Computed values

r2SCAN meta-GGA predicts that a neutral Pt-on-Se antisite (next to 1 Pt and 2 Sn) in Pt3SnS4Se4 (P2/m) (24-atom cell) has a calculated widest gap near the Fermi level of 0.357 eV and a calculated gap between filled and empty levels of 0.357 eV.
PBE+D3(BJ) predicts that a nanosheet of orthorhombic tungsten telluride (2 layers) (remark: doubtful: the average over energy may be far from the value at the Fermi level itself, and can even change the other way) has a density of states within about 0.2 eV of the Fermi level of 0.190 states/eV per atom.
MEAM (force field) predicts that Ni2CoFe3 (C2/m) (remark: doubtful: it relaxed to a cell whose proportions differ from the given one's by over 8%) has a lowest optical phonon at the zone centre (negative if imaginary) of 139.3 cm⁻¹.
r2SCAN+D3(BJ) predicts that MoWTeSSe2 (Pm) has a density of 7.842 g/cm³, a mean distance to the nearest neighbour of 2.498 Å, a lattice constant a of 5.745 Å, a lattice constant b of 3.321 Å, a lattice constant c of 13.26 Å and a β of the conventional cell of 91.26 °.
r2SCAN meta-GGA predicts that a neutral Mo-site vacancy (next to 4 S and 2 Se) in ordered MoS0.5Se1.5 (Imm2) (24-atom cell) (remark: doubtful: the moment doesn't fit the electron count, so bands are partly filled on this k-mesh) has a net spin moment of the cell of 2.133 μB and a largest spin moment on one atom of 0.370 μB.
GGA-PBEsol predicts that an ordered PbS0.5Se0.5(010) slab (C2/m) (10.5 Å film) has a work function of 4.23 eV.
GGA-PBE gives V4NbHf (R-3m) (remark: doubtful) a density of states within about 0.4 eV of the Fermi level of 1.480 states/eV per atom.
PBE+D3(BJ) predicts that a nanosheet of Hf2CuLiSe5 (Cmcm) (2 layers) has an ionization energy of 4.58 eV.
GGA-PBE gives monoclinic BVO a calculated band gap of 0.94 eV.
GGA-PBEsol gives a neutral Li-on-Si antisite in LiRh2Si2 (P4/mbm) (30-atom cell) a density of states within about 0.4 eV of the Fermi level of 0.247 states/eV per atom.
HSE06@PBE gives chalcopyrite BeSiAs2 a calculated smallest direct gap of 1.660 eV.
PBE+D3(BJ) predicts that a nanosheet of CdI2-type hafnium diselenide (2 layers) has a cleavage energy of 0.45 J/m2.
GGA-PBE predicts that Zn2Al5 (C2/m) has a volume of 16.2 Å³/atom.
MACE-MPA-0 (machine-learned potential) predicts that orthorhombic CoTe2 (Pnnm) has a volume of 21.8 Å³/atom. In experiments on it, the volume is 21.60 Å³/atom (diffraction).
PBE+U gives the (100) surface of TiO2(B) (C2/m) (11.6 Å film) an ionization energy of 5.91 eV. Experiment gives TiO2 (anatase, I41/amd) an ionisation energy of 7.3 eV (valence band maximum relative to vacuum).
GGA-PBEsol predicts that a VTiSi2(100) slab (Immm) (3.4 Å film) has a density of states within about 0.2 eV of the Fermi level of 0.970 states/eV per atom.
GGA-PBEsol gives ZrCo2Si2 (I4/mmm) a volume of 13.2 Å³/atom.
SCAN gives an antifluorite magnesium germanide(111) slab (Fm-3m) (14.7 Å film) an electron affinity of 2.66 eV.
rVV10 gives ordered Sn0.5Ge0.5Se (Pmn21) a lattice constant a of 4.091 Å, a lattice constant b of 11.54 Å, a lattice constant c of 4.564 Å, a density of 5.383 g/cm³, a mean distance to the nearest neighbour of 2.715 Å and a mean distance from Sn to its 3 nearest neighbours of 2.823 Å.
r2SCAN meta-GGA predicts that a nanosheet of Al3In3Se4Te2 has a mean distance to the nearest neighbour of 2.534 Å, a height between the outermost atoms of 5.535 Å, a lattice constant a of 3.992 Å, a lattice constant b of 20.69 Å and a mean distance from Al to its 4 nearest neighbours of 2.536 Å.
DFT-LDA gives neutral interstitial Si in Mg6SiGe2 (Immm) (36-atom cell) a calculated gap between filled and empty levels of 0.000 eV.
WC gives an ordered Sn0.5Si0.5O2(010) slab (Cmmm) (9.7 Å film) a surface energy of 1.37 J/m2.
PET-OMAD-S (machine-learned potential) gives Nb4CN4 (I4/m) an elastic constant C44 of 112.5 GPa, a highest zone-centre vibration of the computed cell of 755.5 cm⁻¹ and an energy of mixing from Nb4N5 and Nb4C5 in the I4/m structure of 21.13 meV/atom.
GGA-PBEsol predicts that a wurtzite aluminium phosphide(10-10) slab (6.7 Å film) has a surface energy of 0.85 J/m2.
GGA-PBE gives an IrHfSi2(100) slab (Pmn21) (4.0 Å film) a mean distance to the nearest neighbour of 2.484 Å, a distance between the film's outermost nuclei of 2.273 Å and a shortest distance between two atoms of 2.400 Å.
GGA-PBEsol gives Zn replacing Al (next to 6 Al, 2 Ni and 3 Pt) in Al3NiPt (Cm) (under -0.5% of biaxial strain in the (11-20) plane, 1 in 18) a substitution energy of 0.87 eV.
r2SCAN meta-GGA predicts that Al3Pt2Pd2Ge (P1) has a density of states within about 0.4 eV of the Fermi level of 0.217 states/eV per atom.
PET-OMat-S (machine-learned potential) predicts that Au5AgPt6 (I4mm) has a formation energy of -0.01 eV/atom.
PET-OMAD-S (machine-learned potential) predicts that ordered NbAs0.5P0.5 (Imm2) has a volume of 16.4 Å³/atom.
GGA-PBEsol predicts that a Zn4SSe2Te(11-20) slab (P3m1) (6.0 Å film) has an ionization energy of 5.73 eV.
r2SCAN meta-GGA predicts that an Al2Hf6CN(110) slab (C2/m) (12.7 Å film) has a density of states within about 0.2 eV of the Fermi level of 0.671 states/eV per atom.
GGA-PBEsol gives a RuTiO4(010) slab (Cmmm) (13.2 Å film) a density of states within about 0.2 eV of the Fermi level of 0.545 states/eV per atom, a spin polarisation near the Fermi level of -13.62 % and a largest spin moment on one atom of 0.676 μB.